First-principles data

## cubic AlHfIrSr (F4̄3m)
PBEsol results
formation energy: -0.2 eV per atom

## Sc2HfMn (P4/mmm)
r2SCAN+SOC results
density of states within about 0.2 eV of the Fermi level: 1.367 states/eV per atom
largest spin moment on one atom: 3.176 μB
largest orbital moment on one atom, in size: 0.038 μB

## rhombohedral AgAu₂In₆Ni₃ (R3̄), biaxial ε_∥ = +4.5%, (0001) plane
HSE12 results
calculated band gap: 0.0 eV

## hexagonal AlHfNiPd (P6₃mc)
MACE-MPA-0 (machine-learned potential) results
bulk modulus: 155 GPa

## Sn4PbGeSi2 (I-4)
HISS results
energy of mixing from Sn2GeSi and Sn2PbSi in the I-42d structure: 15.66 meV/atom

## AuAlS2 (I-42d)
HSE06 results
volume: 21 Å³ per atom

## chalcopyrite BCuS₂, +3% biaxial (110) strain at constant perpendicular cell length
HSE03 results
calculated band gap: 2.7 eV
lab value: BCuS2 (I-42d): optical gap 3.61 eV (at an unstated temperature, by diffuse reflectance, on a powder)

## tetragonal AcAgOSe (P4/nmm)
r2SCAN+D3(BJ) results
formation energy: -2.2 eV per atom

## Ti3Sn2S5Se5 (P3m1), at 2 GPa
r2SCAN+D3(BJ) results
lattice constant a: 3.563 Å
lattice constant c: 28.77 Å
density: 4.914 g/cm³
mean distance to the nearest neighbour: 2.522 Å
shortest distance from Sn to its first shell of neighbours: 2.540 Å
longest distance from Sn to its first shell of neighbours: 2.636 Å

## tetragonal Al₄As₂InN₃ (I4̄m2)
PET-OMAD-S (machine-learned potential) results
elastic constant C44: 74.25 GPa
Poisson's ratio (Hill average): 0.309
Vickers hardness (empirical estimate): 8.052 GPa
longitudinal speed of sound in a polycrystal: 6.516 km/s
transverse speed of sound in a polycrystal: 3.427 km/s
elastic Debye temperature: 461.0 K

## tetragonal In₂Ni₂Sr (I4/mmm)
r2SCAN results
calculated band gap: 0.0 eV

## orthorhombic Ag₂SeSiTe₂ (Cmc2₁)
PET-MAD-S 1.6 (machine-learned potential) results
volume: 28 Å³ per atom